Calculated properties

DFT (PBEsol) run on hexagonal Zr4InC2S (P-6m2) finished: frequency of the lowest Γ-point optical mode (negative values denote imaginary frequencies) = 75.32 1/cm, phonon contribution to the basal-plane electrical resistivity at 300 K = 18.03 uOhm cm, c-axis resistivity due to electron-phonon scattering at 300 K = 42.28 uOhm cm, λ_e-ph = 0.215, electronic MFP λ_e (T = 300 K) = 12.73 nm
mBEEF run on PdNi3Ge2 (P4mm) finished: calculated E_g = 0.00 eV
HISS run on tetragonal Sn2CSi5 (P-42m) finished: volume per atom = 19.8 Å³/atom
rVV10 run on cubic Kr (Pm-3n) finished: frequency of the lowest Γ-point optical mode (negative values denote imaginary frequencies) = 13.28 1/cm
HISS run on In3GaAsSb3 (R3m) finished: volume per atom = 31.2 Å³/atom
r2SCAN+rVV10 run on D019 WCo3 (P63/mmc), -2% biaxial strain in the (0001) plane finished: volume per atom = 10.9 Å³/atom [experimental value: unstrained WCo3 (P63/mmc): volume 11.69 Å³/atom (diffraction)]
GW (G0W0 from r2SCAN) run on monoclinic PbSb2O6 (C2/m), in the PbV2O6 lattice finished: calculated E_g = 2.28 eV [experimental value: PbSb2O6 (P-31m): optical gap 3.54 eV (taking the edge as indirect, at an unstated temperature, by diffuse reflectance, on a powder)]
PET-OMat-S (machine-learned potential) run on tetragonal ZrIr2Pd (P4/mmm), in the ZrIr2Ni lattice finished: frequency of the lowest Γ-point optical mode (negative values denote imaginary frequencies) = 137.2 1/cm
r2SCAN meta-GGA run on rhombohedral CuSiO3 (R-3) finished: volume per atom = 8.8 Å³/atom
PBE0 run on tetragonal CsNaMg2As2 (P4mm) (remark: without LO-TO splitting) finished: highest Γ-point phonon frequency = 304 1/cm
PET-OMAD-S (machine-learned potential) run on Cu3Au-type Cu3Pt finished: aggregate compressional wave velocity V_P = 4.510 km/s, transverse elastic wave velocity in the polycrystal = 2.144 km/s, Debye temperature derived from elastic moduli = 310.9 K
MACE-MPA-0 (machine-learned potential) run on CdIn2SiO6 (R3) finished: elastic modulus C44 = 48.80 GPa, VRH Poisson's ratio = 0.322, aggregate compressional wave velocity V_P = 5.963 km/s, transverse elastic wave velocity in the polycrystal = 3.053 km/s, Debye temperature derived from elastic moduli = 446.7 K
DFT (PBEsol) run on hexagonal HgPbSSe (P6_3mc) (remark: without LO-TO splitting) finished: highest Γ-point phonon frequency = 199 1/cm
HISS+SOC run on rhombohedral CdGaSbS (R3m) finished: volume per atom = 26.7 Å³/atom
DFT-LDA run on Ba2SiSe5 (Cm) finished: calculated E_g = 0.72 eV
DFT (PBEsol) run on tetragonal SrFe2S4 (I4/m), in the BaFe2S4 lattice finished: highest spin magnetic moment among all atomic sites = 2.211 Bohr magnetons